Calculated properties

When ordered InSe₀.₅S₀.₅ (No. 187) is calculated with PBE+D3(BJ), the elastic stiffness coefficient c13 is 12.81 GPa, the elastic stiffness coefficient c33 is 37.49 GPa and the elastic stiffness coefficient c44 is 9.14 GPa.

When WN (tungsten nitride) (No. 186) is calculated with SCAN, the N(E) within ~0.2 eV of EF is 0.633 states/eV per atom and the mean Fermi speed is 4.337 10⁵ m/s.

When InGa5As6 (P3m1) (-1% uniaxial strain along [0001]) is calculated with MACE-MPA-0+D3(BJ) (machine-learned potential), the energy relative to the unstrained structure is 0.997 meV/atom and the σ (uniaxial, tension positive) is -1.346 GPa.

When InAl₃PAs₃ (No. 6) is calculated with DFT (LDA), the calculated Eg is 1.0 eV.

We ran PET-OMat-S (machine-learned potential) on MnFeP2 (Cc) and found that its bulk modulus K is 173 GPa.

We ran MACE-MPA-0+D3(BJ) (machine-learned potential) on BaPbHf₂O₆ (barium lead hafnium oxide) (No. 38) and found that its ΔHf is -3.2 eV/atom.

When ordered NiSi₀.₂₅Ge₀.₇₅ (No. 146) is calculated with MACE-MPA-0 (machine-learned potential), the VRH shear modulus G is 35.90 GPa, the Young's modulus (Voigt–Reuss–Hill average) is 99.23 GPa, the elastic stiffness coefficient c11 is 181.3 GPa, the elastic stiffness coefficient c12 is 124.9 GPa, the elastic stiffness coefficient c13 is 108.6 GPa and the elastic stiffness coefficient c33 is 216.9 GPa.

When Ag₂In₂IClBr₂ (No. 99) is calculated with DFT-PBEsol, the elastic stiffness coefficient c44 is -1.14 GPa.

We ran DFT-PBE on Ca3Zn6As3BiP2 (P31m) (+1.6% uniaxial strain along [11-20]) and found that its V/N is 22 Å^3/atom.

When spinel MnCr₂S₄ is calculated with DFT (r2SCAN) (remark: not the ground state), the CBM effective mass is 0.58 m_e.

We ran HSE06@PBE on rutile SnO₂ (uniaxial [001] strain of +0.75%) and found that its calculated smallest valence-to-conduction band gap at the same k-point is 2.288 eV. Measurements on SnO2 (P42/mnm) find a band gap of 3.7 eV (n-type).

We ran DFT-PBE on wurtzite InP (No. 186) and found that its bulk modulus K is 61 GPa. Experimentally, InP (zincblende, F-43m) has a bulk modulus of 72.3 GPa.

When Ta6O (C2/m) (-2% biaxial strain in the (001) plane) is calculated with DFT-PBEsol, the unit-cell parameter a is 4.752 angstrom, the unit-cell parameter b is 9.399 angstrom, the cell parameter along the c axis is 4.945 angstrom, the volumetric mass density is 16.65 g/cm3, the average nearest-neighbour interatomic distance is 2.151 angstrom and the min. Ta–1NN distance is 2.051 angstrom.

When Fe2PBi (P-6m2) (at 5 GPa) is calculated with DFT-PBE, the average nearest-neighbour interatomic distance is 2.389 angstrom.

When GaVC₂ (gallium vanadium carbide) (No. 160) is calculated with DFT (r2SCAN) (remark: doubtful: it includes the strain energy of another functional's geometry), the ΔHf is 0.3 eV/atom.

When the Fe-Sn compound Fe₇Sn₄ (No. 187) is calculated with DFT (r2SCAN) (remark: doubtful: it includes the strain energy of another functional's geometry), the ΔHf is 0.2 eV/atom.

When protoenstatite (MgSiO₃) (-2.4% (001) biaxial strain) is calculated with DFT (LDA), the directional harmonic mean hole mass ⟨1/mh*⟩⁻¹ is 3.528 m_e, the energy relative to the unstrained structure is 10.67 meV/atom and the mean in-plane normal stress in the tension-positive convention is -6.647 GPa.

When ordered Sn₀.₅Ge₀.₅O₂ (No. 65) is calculated with MACE-MPA-0 (machine-learned potential) (remark: without LO-TO splitting), the highest-frequency Γ mode without LO–TO splitting is 733 1/cm.

When SbFe₃O₆ (No. 146) is calculated with DFT-PBEsol, the volumetric mass density is 6.002 g/cm3, the average nearest-neighbour interatomic distance is 1.980 angstrom, the unit-cell parameter a is 5.128 angstrom, the cell parameter along the c axis is 14.04 angstrom and the average distance from the Sb site to its 6 nearest neighbors is 2.065 angstrom.

When zinc-blende SiGe (F-43m) (-1.6% biaxial strain in the (110) plane) is calculated with Tersoff (force field), the V/N is 21 Å^3/atom.

We ran optB88-vdW on CuAu-I-type PtMn (-1% (110) biaxial strain) (remark: not the ground state) and found that its V/N is 15 Å^3/atom. In experiments on unstrained PtMn (P4/mmm), the volume is 14.66 Å³/atom (diffraction).

We ran WC on Ta₃TiSi₈ (tantalum titanium silicide) (No. 21) (uniaxial [010] strain of +1.2%) and found that its N(E) within ~0.4 eV of EF is 0.315 states/eV per atom, its energy relative to the unstrained structure is 1.923 meV/atom and its σ (uniaxial, tension positive) is 3.736 GPa.

We ran DFT (LDA) on gamma-SnF₂ (No. 92) (uniaxial [001] strain of +1.5%) and found that its directional harmonic mean hole mass ⟨1/mh*⟩⁻¹ is 1.851 m_e.

When NaNbSe₂ (sodium niobium selenide) (No. 194) is calculated with PET-OMat-S (machine-learned potential), the V/N is 21 Å^3/atom. When NaNbSe2 (P63/mmc) is measured, the volume is 20.10 Å³/atom (diffraction).